DFT results

Ag2Au (P-3m1) by PBEsol → cell volume per atom 17 Å3/atom
MgCdSe2 (Amm2), +0.5% isotropic strain within the (100) plane by SOGGA → cell volume per atom 28 Å3/atom
potassium hexabromoplatinate (P4/mnc) by LDA → cell volume per atom 26 Å3/atom [lab value: K2PtBr6 (Fm-3m): volume 30.80 Å³/atom (diffraction)]
WV3P4 (Pm) by r2SCAN → cell volume per atom 14 Å3/atom
CdBiAsO5 (P-1), -1.5% isotropic strain within the (001) plane by r2SCAN → cell volume per atom 14 Å3/atom
TaCoIrAl5 (P2), P2-ordered by r2SCAN+rVV10 → cell volume per atom 14 Å3/atom
BaPbRhGe2 (I4mm) by r2SCAN → cell volume per atom 24 Å3/atom
IrCo2PtAl4 (R-3m) by HSE06 → cell volume per atom 13 Å3/atom
Zr2N2O (I4/mmm), +2% biaxial strain in the (100) plane by SCAN+rVV10 → cell volume per atom 18 Å3/atom
ZrTiN2 (C2), -4.5% isotropic strain within the (010) plane by PET-MAD-S 1.6 (machine-learned potential) → cell volume per atom 10 Å3/atom
NbOF2 (P4/mmm) by PBEsol → cell volume per atom 16 Å3/atom
Cr2AsTe6 (P-31m) by r2SCAN+rVV10 → cell volume per atom 27 Å3/atom
Cs3PbSb3 (Cm) by MACE-MPA-0 (machine-learned potential) → cell volume per atom 47 Å3/atom
Sc2S2Se (R3m) by rev-vdW-DF2 → cell volume per atom 22 Å3/atom
In2Ga2SSe3 (Pm), -1.2% isotropic strain within the (001) plane by rev-vdW-DF2 → cell volume per atom 26 Å3/atom
Pt2Al (Pmma), +1.5% isotropic strain within the (001) plane by r2SCAN → cell volume per atom 15 Å3/atom